First-principles data

PrCrNbO6 (C2)
functional: PBE+U
volume: 13 Å³/atom

ordered Ge0.125Si0.875 (#215), -3.6% (001) biaxial strain, out-of-plane dimension fixed
functional: LDA
lowest optical phonon at the zone centre (negative if imaginary): 60.18 cm⁻¹

intermetallic ThRu2 (#227)
functional: PBEsol
remark: without LO-TO splitting
top optical phonon: 254 cm-1

ordered In0.5Ga0.5N (#156)
functional: revPBE
volume: 14 Å³/atom

delta-WN (#187), +3.6% strain applied along the [1-100] axis
functional: r²SCAN
remark: without LO-TO splitting
top optical phonon: 477 cm-1

platinum palladium silicide PtPdSi2 (#26)
functional: PBE
volume: 15 Å³/atom

L12 ZrAl3 (#221)
functional: vdW-DF-cx
volume: 17 Å³/atom
lab value: ZrAl3 (I4/mmm): volume = 17.28 Å³/atom (diffraction)

BaGeO2, free-standing 2D crystal
functional: WC
remark: doubtful: the pseudopotential, basis or grid may have caused an error
mean electron mass: 1.35 m_e